{"formula": "zvyagintsevite (Pd₃Pb)", "case": "compare: elements", "xc": "RPBE", "V_0 (RPBE) [Å3/atom]": 17.90, "ΔE_f (RPBE) [eV per atom]": -0.275, "expt.": "volume 16.16 Å³/atom (diffraction), formation enthalpy -118.4 kJ/mol (high-temperature direct synthesis calorimetry)"}
{"formula": "AcPd₂Al(101) slab", "sg": "No. 62", "xc": "PET-MAD, on a structure that it relaxed and DFT didn't", "H adsorption energy from a machine-learned potential (structure relaxed with the same potential) [eV]": -0.68, "N adsorption energy from a machine-learned potential (structure relaxed with the same potential) [eV]": -1.07, "E_ads(H) − E_ads(N) (MLIP relaxation and energies) [eV]": 0.39}
{"formula": "P-doped ZnTe (10^19 cm⁻³) grown at 1000 °C with an anion share of 0.1", "xc": "VASP (PBEsol)", "log₁₀ of the valence-band hole concentration in cm⁻³": 19.02, "log10 of the compensating charge concentration in cm⁻³": 14.93, "base-10 logarithm of the equilibrium solubility in cm⁻³": 20.41, "supersaturation expressed as a chemical potential difference [eV]": -0.759}
{"formula": "ZIF-type Be MOF with linker position 2 occupied by Br and both 4 and 5 by Cl", "xc": "r2SCAN-D4", "maximum cavity diameter [Å]": 8.56}
{"formula": "SrSc2Se4", "sg": "Cmcm", "xc": "r2SCAN+rVV10", "E_f [eV per atom]": -2.09}
{"formula": "Si: silicon with 1 B and 2 O added, and 2 Si removed, in charge state −1, structure 9dbece", "xc": "DFT-r2SCAN", "energy difference ΔE with respect to the starting configuration [eV]": -1.60}
{"formula": "H|Si2Ge1|H at +0.5% strain with 4×10¹² electrons per cm²", "xc": "Quantum ESPRESSO (PBE, charged gate)", "electric-field-induced band gap shift [meV]": -95, "applied gate bias [V]": 1.16, "CET [nm]": 1.84}
{"formula": "Th₃Si", "sg": "No. 221", "xc": "DFT-PBE", "E_f [eV per atom]": -0.17}
{"formula": "LaPt2In", "sg": "P63/mmc", "case": "(10-10) surface", "xc": "DFT-r2SCAN", "specific surface energy [J/m^2]": 1.19}
{"formula": "anion-initiated Al₃GaP₄ on GaP under +1.4% strain", "xc": "DFT-PBEsol", "barrier strain magnitude [%]": 0.954}
{"formula": "PtSiS(110) slab", "sg": "No. 198", "xc": "DFT-r2SCAN", "specific surface energy [J/m^2]": 1.52}
{"formula": "Ni₅Al₃Si₇", "sg": "No. 65", "xc": "DFT-r2SCAN", "E_f [eV per atom]": -0.46}
{"formula": "Ru₃ZnGaAl₃", "sg": "No. 99", "xc": "DFT-r2SCAN", "ρ_calc [g/cm3]": 7.90, "energy above the convex hull of competing phases [meV atom⁻¹]": 81, "cohesive energy [eV per atom]": 4.78, "total density of states (TDOS) at E_F [per eV per atom]": 0.40}
{"formula": "Ni₅Al₄Si₆H", "sg": "No. 1", "case": "NSP calculation", "xc": "DFT-r2SCAN", "average volume per atom [Å3/atom]": 12.8}
{"formula": "wurtzite ZnO", "sg": "P63mc", "xc": "DFT-r2SCAN", "average volume per atom [Å3/atom]": 11.9, "expt.": "volume 11.90 Å³/atom (293 K, diffraction)"}
{"formula": "Zr on nitride planes Al·Al·Al·Al·Ga·Ga·Ga on GaN at +0.5% strain, In in channel plane 4", "xc": "Our DFT code (LDA)", "remark": "planes in order from the GaN", "areal carrier density [10¹²/cm²]": 14.8, "averaged barrier height φ_avg [eV]": 1.31, "minimum intralayer buckling δ_min of the nitride planes [Å]": 0.54, "2DEG depth z_2DEG [Å]": 7.55, "sub-band splitting [eV]": 0.961}
{"formula": "isolated zirconium in 2-nm-thick HfO₂ atop 1.3-nm-thick SiO₂", "xc": "VASP (HSE06 single points, Freysoldt)", "E_B [eV]": 0.000, "log10 of the threshold voltage shift in mV": -0.826, "log10(J_gate in A/cm2)": -2.95, "log10 RTS noise [µV]": 1.96}
{"formula": "delafossite copper scandium oxide", "sg": "No. 166", "xc": "DFT-r2SCAN", "rigidity modulus [GPa]": 49, "Young's modulus of elasticity [GPa]": 134}
{"formula": "platinum ditelluride (PtTe₂)", "sg": "No. 61", "xc": "r2SCAN+D4", "E_f [eV per atom]": -0.29, "expt.": "PtTe2 (P-3m1): formation enthalpy -81 kJ/mol (powder, 298.15 K, calorimetry)"}
{"formula": "2H-Al₂GaInN₄ layer (2.6 µm, 1e16 cm⁻³ doping)", "xc": "VASP (mBJ)", "breakdown voltage (BV) [V]": 883, "critical electric field [MV/cm]": 3.63, "log10 tunnel current at BV [A/cm²]": -2.55, "E(α_n = 10⁴ cm⁻¹) [MV/cm]": 4.03}
{"formula": "SnGeO3", "sg": "P21/c", "xc": "HSE06+D3", "calculated minimum vertical gap between the valence and conduction bands [eV]": 2.36, "ρ_calc [g/cm3]": 6.41, "energy above the convex hull of competing phases [meV atom⁻¹]": 64}
{"formula": "Tl-doped SnO (10^17.5 cm⁻³) grown at 400 °C with an anion share of 1", "xc": "VASP (PBEsol with hybrid band edges)", "remark": "an upper limit", "log10 of the compensating charge concentration in cm⁻³": 12}
{"formula": "Rb₂PtI₄", "sg": "No. 123", "xc": "r2SCAN+rVV10", "E_f [eV per atom]": -1.03}
{"formula": "NP-LaPtSn(010) slab", "xc": "r2SCAN+rVV10", "specific surface energy [J/m^2]": 1.23}